{"formula": "ordered NbAs0.25P0.75", "sg": "C2", "case": "(001) plane strained biaxially by +1.6%", "xc": "SevenNet-0 (machine-learned potential)", "average volume per atom [A^3/atom]": 17}
{"formula": "GeSi2N4", "sg": "Cc", "case": "under uniaxial strain of -0.5% in the [010] direction", "xc": "DFT-PBE", "E_strain [meV/atom]": 0.299, "σ (uniaxial, tension positive) [GPa]": -1.724}
{"formula": "dilithium iron tetrachloride", "sg": "Cmmm", "xc": "PBEsol+U", "max. atomic spin moment m_s [μ_B]": 3.744}
{"formula": "Sn2Mo2S7Se", "sg": "P3m1", "case": "under uniaxial strain of +1.5% in the [11-20] direction", "xc": "PBE+D3(BJ)", "density of states N(E) averaged over approximately E_F ± 0.4 eV [states/eV per atom]": 0.190, "E_strain [meV/atom]": 1.865, "σ (uniaxial, tension positive) [GPa]": 1.996}
{"formula": "ZrTi2CrC4", "sg": "C2/m", "case": "+1% (001) biaxial strain, out-of-plane dimension fixed", "xc": "DFT-PBEsol", "calculated bandgap [eV]": 0.0}
{"formula": "TiGe", "sg": "P63mc", "case": "using the SnGe cell parameters", "xc": "DFT-PBE", "calculated minimum direct band gap [eV]": 0.596}
{"formula": "HgZn3S3Te", "sg": "Cm", "case": "under uniaxial strain of -0.75% in the [001] direction", "xc": "MACE-MPA-0 (machine-learned potential)", "E_strain [meV/atom]": 0.208, "σ (uniaxial, tension positive) [GPa]": -0.371}
{"formula": "HfSiO4", "sg": "P21", "case": "-2% biaxial strain in the (001) plane", "xc": "DFT-PBEsol", "average volume per atom [A^3/atom]": 20, "observed": "unstrained HfSiO4 (I41/amd): volume 10.73 Å³/atom (diffraction)"}
{"formula": "TiTaNbCo9", "sg": "Amm2", "case": "under uniaxial strain of +2% in the [100] direction", "xc": "SevenNet-0 (machine-learned potential)", "E_strain [meV/atom]": 1.419, "σ (uniaxial, tension positive) [GPa]": 1.917}
{"formula": "In2GaAlSb4", "sg": "P3m1", "case": "+2.4% (0001) biaxial strain, out-of-plane dimension fixed", "xc": "PET-MAD-S 1.6 (machine-learned potential)", "remark": "without LO-TO splitting", "ω_max(Γ) [1/cm]": 306}
{"formula": "LiNbO3", "sg": "P4/mbm", "xc": "RPBE", "average volume per atom [A^3/atom]": 12, "observed": "LiNbO3 (R3c): volume 10.62 Å³/atom (300 K, diffraction)"}
{"formula": "HfMoTi2O8", "sg": "P2", "xc": "DFT-PBE", "formation energy per atom [eV/atom]": -2.8}
{"formula": "B2 AuCd", "sg": "Pm-3m", "case": "(110) plane strained biaxially by +0.5%", "xc": "PET-OMAD-S (machine-learned potential)", "E_strain [meV/atom]": 0.411, "mean in-plane stress (negative in compression) [GPa]": 0.705}
{"formula": "Cd2ZnS3", "sg": "P3m1", "xc": "PET-MAD-S 1.6 (machine-learned potential)", "average volume per atom [A^3/atom]": 23}
{"formula": "iron monoaluminide", "sg": "Pm-3m", "xc": "DFT-PBEsol", "net spin moment [μB/atom]": 0.4}
{"formula": "W2Mo2S7Se", "sg": "Pm", "case": "under uniaxial strain of -2% in the [010] direction", "xc": "HSE06@PBE", "calculated bandgap [eV]": 1.3}
{"formula": "LiGeH3O3", "sg": "Pna21", "xc": "PBE+D3(BJ)", "hole effective mass m_h* harmonically averaged over directions [m_0]": 2.815}
{"formula": "Cu2SiPAs", "sg": "P4mm", "xc": "PET-OMat-S (machine-learned potential)", "remark": "without LO-TO splitting", "ω_max(Γ) [1/cm]": 230}
{"formula": "Mn6PbGaC2", "sg": "P4/mmm", "xc": "WC", "net spin moment [μB/atom]": 0.9}
{"formula": "Sr2Mn2Ni5F18", "sg": "P-1", "xc": "DFT (r2SCAN)", "max. atomic spin moment m_s [μ_B]": 4.610}
{"formula": "Ti4C3N", "sg": "R-3m", "case": "using the Zr4C3N cell parameters", "xc": "DFT-PBE", "density of states N(E) averaged over approximately E_F ± 0.2 eV [states/eV per atom]": 0.252}
{"formula": "Ag4As4Se7S", "sg": "R3m", "xc": "SevenNet-l3i5 (machine-learned potential)", "remark": "without LO-TO splitting", "ω_max(Γ) [1/cm]": 241}
{"formula": "Ca2ZnN2", "sg": "I4/mmm", "case": "(001) plane strained biaxially by +2.4%", "xc": "GLLB-SC", "electron effective mass m* [m_0]": 0.45}
{"formula": "VSSe", "case": "nanosheet", "xc": "HSE03", "max. atomic spin moment m_s [μ_B]": 1.219}
{"formula": "VTaO4", "sg": "I41md", "case": "+2% (001) biaxial strain, out-of-plane dimension fixed", "xc": "DFT (LDA)", "density of states N(E) averaged over approximately E_F ± 0.4 eV [states/eV per atom]": 0.391, "degree of spin polarisation around E_F [%]": 89.36, "max. atomic spin moment m_s [μ_B]": 1.729}
{"formula": "ordered ZnSe0.5Te0.5", "sg": "Pmc21", "xc": "Stillinger-Weber (force field)", "average volume per atom [A^3/atom]": 26}
{"formula": "WGeSi", "sg": "I4mm", "xc": "DFT-PBE", "average volume per atom [A^3/atom]": 15}
{"formula": "BaCd2O3", "sg": "Cmmm", "case": "at 2 GPa", "xc": "DFT-PBEsol", "calculated bandgap [eV]": 0.0}
{"formula": "YSc2In2N5", "sg": "R3m", "case": "ε = +1.5% along [1-100], all other strain components zero", "xc": "SevenNet-l3i5+D3(BJ) (machine-learned potential)", "E_strain [meV/atom]": 2.830, "σ (uniaxial, tension positive) [GPa]": 4.745}
{"formula": "ordered AlSe0.75S0.25", "sg": "P3m1", "xc": "MACE-MPA-0+D3(BJ) (machine-learned potential)", "bulk modulus B_0 [GPa]": 39}
{"formula": "TaRuCo2", "sg": "P4/mmm", "xc": "DFT (LDA)", "formation energy per atom [eV/atom]": -0.2}
{"formula": "α-disodium disulfide", "xc": "DFT-PBEsol", "average volume per atom [A^3/atom]": 22, "observed": "NaS (R-3m): volume 26.23 Å³/atom (diffraction)"}